DFT results

Calculations on c-BAs (+2.25% shear strain between [110] and [001]) with PBEsol on HSE06 bands with spin–orbit coupling yield a directionally averaged electron mobility at room temperature of 1189 cm²/(V s) and an isotropically averaged hole mobility (T = 300 K) of 4458 cm²/(V s).

With PBEsol on HSE06 bands with spin–orbit coupling, we obtain for SnPtS4 in No. 164 (at 0.5 GPa) a directionally averaged electron mobility at room temperature of 126.7 cm²/(V s), an ab-plane electron mobility μ_e at room temperature of 138.4 cm²/(V s) and an electron mobility μ_e in the c direction at room temperature of 103.3 cm²/(V s).

With PBEsol on HSE06 bands with spin–orbit coupling, we obtain for ordered In0.5Al0.5P0.5As0.5 in No. 25 (-3.6% biaxial strain in the (010) plane) a directionally averaged electron mobility at room temperature of 288.7 cm²/(V s), a μ_n (∥ strain plane, avg., 300 K) of 236.1 cm²/(V s), a μ_e,⊥(300 K) along the strain-plane normal of 393.9 cm²/(V s), an isotropically averaged hole mobility (T = 300 K) of 351.4 cm²/(V s), an average μ_h in the strain plane at room temperature of 490.8 cm²/(V s) and a μ_p normal to the strained plane at room temperature of 72.68 cm²/(V s).

Calculations on zinc-blende Si0.5Ge0.5 in No. 216 with PBEsol on HSE06 bands with spin–orbit coupling yield a directionally averaged electron mobility at room temperature of 943.6 cm²/(V s), a μ_n (∥ stress, 300 K) of 943.6 cm²/(V s), an electron mobility μ_e at room temperature averaged over directions normal to the stress axis of 943.6 cm²/(V s), an isotropically averaged hole mobility (T = 300 K) of 1422 cm²/(V s), a μ_p (∥ stress, 300 K) of 1422 cm²/(V s) and a 300 K mobility of holes averaged over directions perpendicular to the stress of 1422 cm²/(V s).

Calculations on SnSi5 in No. 119 (-1.5% uniaxial strain along [001]) with PBEsol on HSE06 bands with spin–orbit coupling (remark: doubtful) yield a directionally averaged electron mobility at room temperature of 864.4 cm²/(V s), a μ_n (∥ stress, 300 K) of 97.52 cm²/(V s), an electron mobility μ_e at room temperature averaged over directions normal to the stress axis of 1248 cm²/(V s), an isotropically averaged hole mobility (T = 300 K) of 2811 cm²/(V s) and a μ_p (∥ stress, 300 K) of 2556 cm²/(V s).

With PBEsol on HSE06 bands with spin–orbit coupling, we obtain for zinc-blende InP in F-43m (+2.4% shear strain between [110] and [001]) a directionally averaged electron mobility at room temperature of 4042 cm²/(V s) and an isotropically averaged hole mobility (T = 300 K) of 267.2 cm²/(V s). As measured, unstrained InP (F-43m) has an electron mobility of 4600 cm²/(V s) (295 K) and a hole mobility of 200 cm²/(V s) (300 K, handbook's upper value for pure samples).

Calculations on TiSiC2 in No. 160 with PBEsol on HSE06 bands with spin–orbit coupling (remark: doubtful) yield a directionally averaged electron mobility at room temperature of 80.09 cm²/(V s), an ab-plane electron mobility μ_e at room temperature of 86.17 cm²/(V s) and an electron mobility μ_e in the c direction at room temperature of 67.92 cm²/(V s).

Calculations on zinc-blende CdS in F-43m with PBEsol on HSE06 bands with spin–orbit coupling yield a directionally averaged electron mobility at room temperature of 411.9 cm²/(V s) and an isotropically averaged hole mobility (T = 300 K) of 29.59 cm²/(V s). Experimentally, it has an electron mobility of 20 cm²/(V s) (sphalerite). Experimentally, CdS (P63mc) has a hole mobility of 0.005 m²/(V s), or 50 cm²/(V s) (300 K, pure).

Calculations on 2H-SnS2 in P-3m1 (+0.8% uniaxial strain along [11-20]) with PBEsol on HSE06 bands with spin–orbit coupling yield a directionally averaged electron mobility at room temperature of 65.82 cm²/(V s), a μ_n (∥ stress, 300 K) of 104.2 cm²/(V s) and an electron mobility μ_e at room temperature averaged over directions normal to the stress axis of 46.63 cm²/(V s). In experiments on unstrained SnS2 (P-3m1), the electron mobility is 50 cm²/(V s) (single crystal).

With PBEsol on HSE06 bands with spin–orbit coupling, we obtain for wurtzite BN a directionally averaged electron mobility at room temperature of 2479 cm²/(V s), an ab-plane electron mobility μ_e at room temperature of 2365 cm²/(V s), an electron mobility μ_e in the c direction at room temperature of 2707 cm²/(V s), a μ_n (∥ stress, 300 K) of 2365 cm²/(V s), an electron mobility μ_e at room temperature averaged over directions normal to the stress axis of 2536 cm²/(V s) and an isotropically averaged hole mobility (T = 300 K) of 493.0 cm²/(V s). As measured, BN (F-43m) has an electron mobility of 825 cm²/(V s) (295 K, Hall mobility, Hall effect). As measured, BN (cubic, F-43m) has an electron mobility of 200 cm²/(V s) (300 K) and a hole mobility of 500 cm²/(V s) (300 K). As measured, BN (zincblende, F-43m) has an electron mobility of 200 cm²/(V s) (n-type, highest achieved, donor density 6e16 cm-3).

Calculations on Sr2AuP in No. 160 with PBEsol on HSE06 bands with spin–orbit coupling yield a directionally averaged electron mobility at room temperature of 109.9 cm²/(V s), an ab-plane electron mobility μ_e at room temperature of 123.0 cm²/(V s) and an electron mobility μ_e in the c direction at room temperature of 83.67 cm²/(V s).

With PBEsol on HSE06 bands with spin–orbit coupling, we obtain for GaAl2N3 in No. 71 (+1.5% biaxial strain in the (010) plane) a directionally averaged electron mobility at room temperature of 444.3 cm²/(V s), a μ_n (∥ strain plane, avg., 300 K) of 480.4 cm²/(V s) and a μ_e,⊥(300 K) along the strain-plane normal of 372.1 cm²/(V s).